Calculated properties

## LiBiV2O7 [C2], +1.6% uniaxial strain along [001]
PBEsol results
lattice constant a: 7.080 Å
length of lattice vector b: 8.682 Å
lattice constant c: 4.996 Å
mass density: 4.708 g/cc
nearest-neighbor distance averaged over all atoms: 1.791 Å
shortest center-to-vertex distance in the Bi coordination polyhedron: 2.218 Å

## PbCaZr2O6 [No. 160]
PBEsol results
lattice constant a: 5.821 Å
lattice constant c: 14.61 Å
mass density: 6.109 g/cc
nearest-neighbor distance averaged over all atoms: 2.095 Å

## Zn8S5Se3 [No. 156], +1% uniaxial strain along [1-100]
r2SCAN results
lattice constant a: 3.905 Å
lattice constant c: 25.38 Å
mass density: 4.591 g/cc
nearest-neighbor distance averaged over all atoms: 2.359 Å
shortest center-to-vertex distance in the Se coordination polyhedron: 2.415 Å
maximum first-shell Se–neighbour separation r_max: 2.457 Å

## W3MoSi8 [C2/m], -0.75% uniaxial strain along [100]
PBEsol results
lattice constant a: 12.29 Å
length of lattice vector b: 3.207 Å
lattice constant c: 8.454 Å
mass density: 9.079 g/cc
nearest-neighbor distance averaged over all atoms: 2.588 Å
shortest center-to-vertex distance in the W coordination polyhedron: 2.597 Å

## Ti2Pt2GeSi [No. 160], +1% biaxial strain in the (11-20) plane
PBEsol results
lattice constant a: 4.178 Å
lattice constant c: 20.59 Å
mass density: 9.477 g/cc
nearest-neighbor distance averaged over all atoms: 2.536 Å
shortest center-to-vertex distance in the Pt coordination polyhedron: 2.520 Å
maximum first-shell Pt–neighbour separation r_max: 2.615 Å

## Bi2Sc2Se3Te3 [No. 8], at 3 GPa
PBE+D3(BJ) results
lattice constant a: 14.19 Å
length of lattice vector b: 3.814 Å
lattice constant c: 9.310 Å
mass density: 7.430 g/cc
nearest-neighbor distance averaged over all atoms: 2.805 Å
shortest center-to-vertex distance in the Se coordination polyhedron: 2.700 Å

## AsI3, sheet
PBEsol results
lattice constant a: 7.080 Å
nearest-neighbor distance averaged over all atoms: 2.845 Å
vertical height h between the lowest and highest atoms: 3.322 Å
shortest center-to-vertex distance in the As coordination polyhedron: 2.845 Å
maximum first-shell As–neighbour separation r_max: 2.845 Å

## HfSn3O8 [No. 121], at 2.5 GPa
r2SCAN results
lattice constant a: 5.026 Å
lattice constant c: 10.63 Å
mass density: 8.191 g/cc
nearest-neighbor distance averaged over all atoms: 2.013 Å
shortest center-to-vertex distance in the Sn coordination polyhedron: 1.975 Å
maximum first-shell Sn–neighbour separation r_max: 2.034 Å

## NaBiO2 [No. 15], -1.5% uniaxial strain along [001]
PBE results
lattice constant a: 7.341 Å
length of lattice vector b: 7.354 Å
lattice constant c: 5.893 Å
mass density: 6.852 g/cc
nearest-neighbor distance averaged over all atoms: 2.212 Å
shortest center-to-vertex distance in the Bi coordination polyhedron: 2.137 Å
lab value: NaBiO2 (C2/c): a = 7.392, b = 7.255, c = 5.882 Å (diffraction, on the paper's own axes)

## ZnTe [F-43m]
PBEsol results
lattice constant a: 6.069 Å
mass density: 5.735 g/cc
nearest-neighbor distance averaged over all atoms: 2.628 Å
shortest center-to-vertex distance in the Zn coordination polyhedron: 2.628 Å
maximum first-shell Zn–neighbour separation r_max: 2.628 Å
lab value: a = 6.1 Å (bulk), density = 5.7 g/cm³ (zincblende)

## Sc2LaAlO6 [R3]
PBE results
lattice constant a: 5.425 Å
lattice constant c: 14.45 Å
mass density: 4.758 g/cc
nearest-neighbor distance averaged over all atoms: 2.032 Å

## ZrCr4In8 [No. 42]
PBE results
lattice constant a: 5.945 Å
length of lattice vector b: 13.55 Å
lattice constant c: 13.57 Å

## Hf2Ti3N5 [I4/mmm]
r2SCAN results
lattice constant a: 3.087 Å
lattice constant c: 21.93 Å
mass density: 9.069 g/cc
nearest-neighbor distance averaged over all atoms: 2.139 Å

## HoAuSn [F-43m]
PBEsol results
lattice constant a: 6.669 Å
mass density: 10.76 g/cc
nearest-neighbor distance averaged over all atoms: 2.888 Å
shortest center-to-vertex distance in the Sn coordination polyhedron: 2.888 Å
maximum first-shell Sn–neighbour separation r_max: 2.888 Å
lab value: a = 6.624 Å (MgAgAs type, X-ray powder diffraction)

## InGaAsSb [Pm]
PBEsol results
lattice constant a: 6.101 Å
length of lattice vector b: 4.303 Å
lattice constant c: 8.638 Å
mass density: 5.582 g/cc
nearest-neighbor distance averaged over all atoms: 2.569 Å
interaxial angle β in the conventional cell: 90.04 deg

## Bi2FeAlO6 [No. 25], +2% biaxial strain in the (001) plane
rev-vdW-DF2 results
remark: not the ground state
lattice constant a: 3.761 Å
length of lattice vector b: 7.512 Å
lattice constant c: 4.590 Å
mass density: 7.642 g/cc
nearest-neighbor distance averaged over all atoms: 1.956 Å
shortest center-to-vertex distance in the Bi coordination polyhedron: 2.331 Å

## ScGaN2 [No. 166]
PBEsol results
lattice constant a: 3.105 Å
lattice constant c: 14.75 Å
mass density: 5.771 g/cc
nearest-neighbor distance averaged over all atoms: 2.162 Å
minimum Ga–neighbor distance d_min: 2.149 Å

## In2PAs [No. 115], +2% biaxial strain in the (110) plane
PBE results
lattice constant a: 4.294 Å
lattice constant c: 6.192 Å
mass density: 4.885 g/cc
nearest-neighbor distance averaged over all atoms: 2.632 Å
shortest center-to-vertex distance in the P coordination polyhedron: 2.617 Å
maximum first-shell P–neighbour separation r_max: 2.617 Å

## ZrTi6N7 [R-3m]
PBE results
lattice constant a: 3.042 Å
lattice constant c: 52.18 Å
mass density: 5.676 g/cc
nearest-neighbor distance averaged over all atoms: 2.140 Å
shortest center-to-vertex distance in the N coordination polyhedron: 2.124 Å
maximum first-shell N–neighbour separation r_max: 2.256 Å

## Hf5CrRu10B4 [No. 83]
PBE results
lattice constant a: 9.396 Å
lattice constant c: 3.088 Å

## CuBiSCl2 [Cmcm], +1% uniaxial strain along [100]
PBE+D3(BJ) results
lattice constant a: 4.054 Å
length of lattice vector b: 12.47 Å
lattice constant c: 8.445 Å
mass density: 5.842 g/cc
nearest-neighbor distance averaged over all atoms: 2.553 Å
shortest center-to-vertex distance in the Bi coordination polyhedron: 2.707 Å
lab value: CuBiSCl2 (Cmcm): a = 3.969, b = 12.786, c = 8.597 Å (X-ray diffraction on powder and single crystals, on the paper's own axes)

## CaZrTa2O8 [No. 5], -0.5% biaxial strain in the (100) plane
PBEsol results
lattice constant a: 6.817 Å
length of lattice vector b: 10.68 Å
lattice constant c: 4.969 Å
mass density: 7.471 g/cc
nearest-neighbor distance averaged over all atoms: 1.959 Å
shortest center-to-vertex distance in the Zr coordination polyhedron: 2.139 Å

## 1T-NiTe2, +2% biaxial strain in the (0001) plane
PBE+D3(BJ) results
lattice constant a: 3.916 Å
lattice constant c: 5.002 Å
mass density: 7.845 g/cc
nearest-neighbor distance averaged over all atoms: 2.597 Å
shortest center-to-vertex distance in the Te coordination polyhedron: 2.597 Å
maximum first-shell Te–neighbour separation r_max: 2.597 Å
lab value: unstrained NiTe2 (melonite, P-3m1): density = 7.575 g/cm³ (X-ray density); unstrained NiTe2 (melonite, cadmium iodide type, P-3m1): a = 3.869, c = 5.308 Å

## Sr2ZnN2 [I4/mmm], +1% biaxial strain in the (001) plane
PBEsol results
lattice constant a: 3.855 Å
lattice constant c: 12.64 Å
mass density: 4.751 g/cc
nearest-neighbor distance averaged over all atoms: 2.090 Å
shortest center-to-vertex distance in the Zn coordination polyhedron: 1.820 Å
maximum first-shell Zn–neighbour separation r_max: 1.820 Å
lab value: unstrained Sr2ZnN2 (I4/mmm): a = 3.857, c = 12.935 Å (diffraction)

## MoCrO3S3 [No. 6]
PBE+D3(BJ) results
lattice constant a: 5.434 Å
length of lattice vector b: 6.010 Å
lattice constant c: 5.557 Å
mass density: 2.944 g/cc
nearest-neighbor distance averaged over all atoms: 1.856 Å
interaxial angle β in the conventional cell: 114.8 deg

## CaMnInF7 [No. 15]
PBE+U results
lattice constant a: 8.726 Å
length of lattice vector b: 10.67 Å
lattice constant c: 7.538 Å
interaxial angle β in the conventional cell: 118.5 deg

## SrPbTi2O6 [P4/mmm], +2% biaxial strain in the (001) plane
r2SCAN results
lattice constant a: 3.998 Å
lattice constant c: 7.742 Å
mass density: 6.527 g/cc
nearest-neighbor distance averaged over all atoms: 2.129 Å
shortest center-to-vertex distance in the Sr coordination polyhedron: 2.759 Å
maximum first-shell Sr–neighbour separation r_max: 2.827 Å

## Zn2Sc2O5 [No. 194], -2.25% biaxial strain in the (11-20) plane
PBE results
lattice constant a: 3.333 Å
lattice constant c: 22.61 Å
mass density: 4.491 g/cc
nearest-neighbor distance averaged over all atoms: 1.992 Å
shortest center-to-vertex distance in the Zn coordination polyhedron: 1.960 Å
maximum first-shell Zn–neighbour separation r_max: 2.041 Å

## AgCuSn [No. 139]
r2SCAN results
lattice constant a: 4.183 Å
lattice constant c: 12.63 Å
mass density: 8.723 g/cc
nearest-neighbor distance averaged over all atoms: 2.711 Å
shortest center-to-vertex distance in the Ag coordination polyhedron: 2.693 Å
maximum first-shell Ag–neighbour separation r_max: 2.959 Å

## In3GaP4 [No. 47], at 3 GPa
PBEsol results
lattice constant a: 3.745 Å
length of lattice vector b: 3.768 Å
lattice constant c: 10.76 Å
mass density: 5.886 g/cc
nearest-neighbor distance averaged over all atoms: 2.676 Å

## La2V2ZnGa8 [I4/mmm]
PBE results
lattice constant a: 4.305 Å
lattice constant c: 27.82 Å

## CoVCrC2 [Pnnm]
PBE results
lattice constant a: 6.831 Å
length of lattice vector b: 8.626 Å
lattice constant c: 2.960 Å